DFT results

Crystal & Space group & System & Method & Remark & Result & observed \\
\hline
(11$\bar{2}$0)-oriented WAlN$_{2}$ surface & P3m1 & 9.0 Å film & PBE & - & ⟨d$_{NN}$⟩ 1.890 angstrom; z$_{max}$ − z$_{min}$ of the slab's atomic positions 7.736 angstrom; minimum atomic pair distance r$_{min}$ 1.825 angstrom & - \\
(100)-oriented LAO surface & I4/mcm & 5.4 Å film & WC & - & CBM depth below vacuum 1.9 eV & - \\
Ca$_{4}$SbAsSe & P3m1 & - & SevenNet-0 (machine-learned potential) & - & maximum zone-centre vibrational frequency of the computational cell 207.6 cm^-1 & - \\
Y$_{15}$TiN$_{16}$ & Fmm2 & - & r2SCAN & - & computed largest E$_{g}$ near the Fermi energy 0.697 eV; computed highest occupied to lowest unoccupied eigenvalue gap 0.000 eV & - \\
TaMoS$_{2}$Se$_{2}$ & P3m1 & neutral S-site vacancy (VS) (next to 3 Ta), 24-atom cell, from the pure elements & LDA & doubtful: it includes the strain energy of another functional's geometry & E$_{f}$ 3.7 eV & - \\
(110)-oriented B2 cobalt aluminide surface & Pm$\bar{3}$m & 6.0 Å film & PBE & doubtful: it includes the strain energy of another functional's geometry & γ$_{surf}$ 2.2 J/m^2 & - \\
WMo3S3Te5 & P1 & Cl substituting for S (site 3 of 3), 1 in 6 & TPSS & - & computed largest E$_{g}$ near the Fermi energy 0.350 eV; computed highest occupied to lowest unoccupied eigenvalue gap 0.000 eV & - \\
Pd$_{6}$TeSe$_{5}$ & R32 & - & PBEsol & - & computed band gap 0.0 eV & - \\
(10$\bar{1}$0)-oriented wurtzite indium nitride surface & P6$_{3}$mc & 6.1 Å film & LDA & - & computed band gap 0.8 eV & bulk InN (P63mc): band gap 0.7 eV (300 K, direct) \\
Li$_{5}$Al$_{4}$ & C2/m & - & r2SCAN & - & a-axis length 7.718 angstrom; unit cell dimension b 4.450 angstrom; unit-cell edge length c 8.391 angstrom & - \\
(010)-oriented Ga$_{3}$AlAs$_{3}$Sb surface & Cm & 4.1 Å film & PBEsol & - & ⟨d$_{NN}$⟩ 2.439 angstrom; z$_{max}$ − z$_{min}$ of the slab's atomic positions 3.064 angstrom; minimum atomic pair distance r$_{min}$ 2.410 angstrom & - \\
(100)-oriented ScBSe$_{3}$ surface & I$\bar{4}$m2 & 7.2 Å film & PBEsol & - & computed band gap 0.0 eV & - \\
Cs4RbF5 & C2/m & (010) surface, 8.5 Å film & PBE & - & CBM depth below vacuum 0.9 eV & - \\
CoCu & - & (11$\bar{2}$0)-oriented slab, about 7 Å thick & LDA & - & density of states within about 0.2 eV of the Fermi energy 1.193 states/eV per atom; spin polarisation in the vicinity of the Fermi level -73.26 %; largest on-site spin moment 1.715 μB & - \\
In$_{6}$As$_{5}$Sb & P3m1 & As-site S (SAs) (site 1 of 5), 1 in 15 & SevenNet-0+D3(BJ) (machine-learned potential) & - & ΔE$_{sub}$ -0.6 eV & - \\
ZrSnS4 & P2/m & sheet, 2 layers & PET-MAD-S 1.6+D3(BJ) (machine-learned potential) & - & cleavage energy E$_{cl}$ 0.3 J/m^2 & - \\
Co2NiSi6 & Immm & neutral Co-on-Ni antisite, 36-atom cell, from the pure elements & PBEsol & doubtful: it includes the strain energy of another functional's geometry & E$_{f}$ -0.1 eV & - \\
(010)-oriented Ti$_{2}$N$_{2}$O surface & Cc & 7.7 Å film & PBEsol & - & γ$_{surf}$ 1.3 J/m^2 & - \\
thortveitite-type In2Ge2O7 & C2/m & H substituting for O (site 3 of 3), 1 in 21 & r2SCAN & - & a-axis length 6.711 angstrom; unit cell dimension b 8.894 angstrom; unit-cell edge length c 4.968 angstrom; average distance from the impurity site to its closest neighbour 1.561 angstrom; ΔV$_{atom}$/V$_{atom}$ 1.188 % & - \\
post-perovskite CaPtO$_{3}$ & - & neutral O-site vacancy (VO) (4-fold site), 30-atom cell & PBE & - & computed largest E$_{g}$ near the Fermi energy 0.208 eV; computed highest occupied to lowest unoccupied eigenvalue gap 0.208 eV & - \\
cubic La2O3 & Ia-3 & Sc substituting for La (site 2 of 2), 1 in 16 & SevenNet-l3i5 (machine-learned potential) & - & ΔE$_{sub}$ 0.6 eV & - \\
Li$_{6}$Cl$_{5}$Br & P2/m & Cl-site Te (TeCl) (site 2 of 3), 1 in 10 & PBE & doubtful: the moment doesn't fit the electron count, so bands are partly filled on this k-mesh & total magnetization of the cell 0.778 μB; largest on-site spin moment 0.606 μB & - \\
titanium dioxide(B) & C2/m & (100) surface, 11.7 Å film & LAK & - & CBM depth below vacuum 4.6 eV & TiO2 (rutile, P42/mnm): electron affinity 4 eV \\
D023 hafnium trialuminide & - & - & MACE-MPA-0 (machine-learned potential) & - & formation energy -0.4 eV per atom & formation enthalpy -148 kJ/mol (powder, 300 K, high-temperature direct drop calorimetry) \\
PtNiSi & Imm2 & Pd substituting for Ni, under +3% of biaxial strain in the (110) plane, 1 in 8 & PBEsol & - & ΔE$_{sub}$ -0.3 eV & - \\
(001)-oriented PbCl2-type thorium disulfide surface & Pnma & 8.6 Å film & PET-MAD-S 1.6 (machine-learned potential) & - & γ$_{surf}$ 0.6 J/m^2 & - \\
GeSi2 & P3m1 & - & r²SCAN+rVV10 & - & average volume per atom 21 Å³/atom & - \\
(11$\bar{2}$0)-oriented Mg$_{4}$SiGe surface & R$\bar{3}$m & 9.0 Å film & PBEsol & - & γ$_{surf}$ 0.8 J/m^2 & - \\
(001)-oriented W$_{2}$MoSi$_{6}$ surface & C2/m & 13.4 Å film & PBE & - & density of states within about 0.2 eV of the Fermi energy 0.422 states/eV per atom & - \\
rock-salt zirconium nitride & - & Zr-site Hf (HfZr), 1 in 16 & PBEsol & - & a-axis length 4.549 angstrom; mean dopant–neighbour distance over the 6 closest atoms 2.240 angstrom; ΔV$_{atom}$/V$_{atom}$ -0.201 % & - \\
Ca2SnO4 & Pbam & - & rigid-ion Morse (force field) & - & average volume per atom 13 Å³/atom & volume 13.02 Å³/atom (diffraction) \\
1T-tantalum diselenide & P$\bar{3}$m1 & Ta-site Ti (TiTa), under -3% of biaxial strain in the (0001) plane, 1 in 9 & optB88-vdW & doubtful: it includes the strain energy of another functional's geometry & ΔE$_{sub}$ -1.3 eV & - \\